Computed values

rutile VO2, AFM, alternating (001) planes
functional: GGA-PBE
remark: doubtful: the cell isn't fully relaxed
volume per atom: 10 Å3/atom
experimental value: VO2 (P42/mnm): volume = 9.77 Å³/atom (diffraction)

indium gallium aluminum oxide InGaAl2O6 (Cm, no. 8), biaxial ε_∥ = -2%, (010) plane
functional: GGA-PBEsol
volume per atom: 11 Å3/atom

NaH (Fm-3m), -1% biaxial strain in the (001) plane
functional: r²SCAN
volume per atom: 14 Å3/atom
experimental value: unstrained NaH (Fm-3m): volume = 14.53 Å³/atom (diffraction)

antifluorite Li2Te, at 2 GPa
functional: PET-OMat-S (machine-learned potential)
volume per atom: 21 Å3/atom
experimental value: Li2Te (Fm-3m) at ambient pressure: volume = 22.93 Å³/atom (diffraction)